Formula, Symmetry, Case, lab value, Method, Remark, Result
Ti2Tc2NiPdAl2, P-4m2, 1 + 1 superlattice, -, PET-OMat-S (machine-learned potential), -, V/N 14.2 Å³/atom
CdHgRu4P2, Amm2, 1 + 1 superlattice, -, BEEF-vdW, -, DOS within ~0.4 eV of E_F 0.680 states/eV per atom
YTiGe, P4/nmm, -, -, r²SCAN, -, DOS within ~0.4 eV of E_F 0.930 states/eV per atom
TiO2, No. 141, -, TiO2 (P42/mnm): volume = 10.41 Å³/atom (diffraction), HSE, -, V/N 24.0 Å³/atom
Ag2AlGaO4, No. 187, (2+2) SL, -, PBEsol+D3, -, average electron effective mass 0.43 m_e
LuCrO4, No. 141, -, -, HSE, -, largest local spin magnetic moment μ_spin 0.999 μB
WMoP2Br2, No. 156, -, -, SevenNet-0+D3(BJ) (machine-learned potential), doubtful: it relaxed to a cell whose proportions differ from the given one's by over 8%, G_H 17.62 GPa; Hill Young's modulus E_H 48.19 GPa; C11 152.8 GPa; C12 90.91 GPa; C13 23.48 GPa; C33 59.59 GPa
Hf3Ti3Te4Se2, No. 155, (1+1) SL, -, r²SCAN, -, formation energy -0.89 eV per atom
Zr3N, R-3c, -, -, SCAN+rVV10, doubtful: it includes the strain energy of another functional's geometry, formation energy -1.09 eV per atom
W3Au, No. 223, -, -, DFT-LDA, -, computed E_gap 0.00 eV
VMoMnGe, No. 216, -, -, r²SCAN, not the ground state; doubtful, DOS within ~0.4 eV of E_F 0.483 states/eV per atom; DOS spin polarization near E_F -79.91 %; largest local spin magnetic moment μ_spin 2.384 μB
Sc2AgCu, No. 63, -, -, AM05, -, DOS within ~0.4 eV of E_F 0.937 states/eV per atom
MnCdSe2, P-6m2, 2 + 2 superlattice, -, GGA-PBEsol, not the ground state, DOS within ~0.4 eV of E_F 0.357 states/eV per atom; DOS spin polarization near E_F 0.24 %; largest local spin magnetic moment μ_spin 4.107 μB
TiV3, No. 129, -, -, HISS, doubtful: it relaxed to a cell whose proportions differ from the given one's by over 8%, DOS within ~0.4 eV of E_F 0.960 states/eV per atom
CuCNSe, No. 186, -, -, r2SCAN-L, -, average electron effective mass 0.55 m_e
Zn2VSe2S2, No. 5, (1+1) SL, -, optPBE-vdW, -, DOS within ~0.4 eV of E_F 0.311 states/eV per atom; DOS spin polarization near E_F 94.51 %; largest local spin magnetic moment μ_spin 1.045 μB
TaNbS4, P-3m1, 4 + 4 superlattice, -, r2SCAN+D3(BJ), -, DOS within ~0.4 eV of E_F 0.651 states/eV per atom
CaRhGeN, No. 129, -, -, DFT-LDA, -, DOS within ~0.4 eV of E_F 0.245 states/eV per atom
In2AlGaN3As, No. 156, (1+1) SL, -, r²SCAN, -, density 5.821 g/cm^3; mean nearest-neighbour (NN) spacing 2.045 angstrom; length of lattice vector a 3.541 angstrom; lattice parameter c 11.65 angstrom; average Ga nearest-neighbor distance 1.937 angstrom; average Al nearest-neighbor distance 1.864 angstrom
Rh2BiSbS2, P21, 4 + 4 superlattice, -, HSE, -, formation energy -0.69 eV per atom
LiMgYAg, Pmm2, 2 + 2 superlattice, -, HSE, doubtful: it relaxed to a cell whose proportions differ from the given one's by over 8%, formation energy -0.12 eV per atom
NaLiTiCrSe4, No. 10, (1+1) SL, -, GGA-PBEsol, -, net spin moment 0.49 Bohr magnetons per atom
Y2Pt2NiPdIn2, P3m1, 1 + 1 superlattice, -, vdW-DF3-opt1, -, DOS within ~0.4 eV of E_F 0.565 states/eV per atom
CaGeN, P4/nmm, -, -, r²SCAN, -, C33 292.2 GPa; C44 52.06 GPa; Poisson's ratio (Voigt–Reuss–Hill average) 0.238; polycrystalline longitudinal sound velocity 6.106 km/s; transverse sound velocity v_t of the polycrystalline aggregate 3.581 km/s; Debye temperature from elastic wave velocities 470.4 K
CuCo2Sn, P4/mmm, -, -, r²SCAN, doubtful: it relaxed to a cell whose proportions differ from the given one's by over 8%, DOS within ~0.4 eV of E_F 0.628 states/eV per atom; DOS spin polarization near E_F -44.81 %; G_H 61.65 GPa; Hill Young's modulus E_H 161.5 GPa; C11 204.1 GPa; C12 155.5 GPa
TiSnSe4, No. 12, -, -, DFT-LDA, doubtful: it includes the strain energy of another functional's geometry, formation energy -0.70 eV per atom
MgAlB4, P6/mmm, 1 + 1 superlattice, -, GGA-PBEsol, -, V/N 8.9 Å³/atom
ZrHfO4, No. 88, -, -, HSE, doubtful: a label or description may not fit the structure that was computed, threshold energy for strong absorption (10 per micrometer) 6.193 eV; power reflection coefficient at 589 nm 13.19 %; RI at 589 nm 2.141; absorption index k at 589 nm 0.000; RI at 193 nm 2.877; absorption index k at 193 nm 0.253
ZnCN2, No. 166, -, "ZnCN2 (I-42d): volume = 13.16 Å³/atom (293 K, diffraction)", BEEF-vdW, -, V/N 11.2 Å³/atom
Ti2Ta2Ru2Co3Ni3, No. 160, (2+2) SL, -, GGA-PBEsol, -, DOS within ~0.4 eV of E_F 1.320 states/eV per atom
VCrB2, No. 38, (1+1) SL, -, BEEF-vdW, doubtful: it includes the strain energy of another functional's geometry, formation energy -0.69 eV per atom
Rb2MnBr2Cl2, No. 139, (1+1) SL, -, DFT-LDA, not the ground state; doubtful: the gap is so narrow that the bands may be inverted, hole effective mass m_h* harmonically averaged over directions 0.542 m_e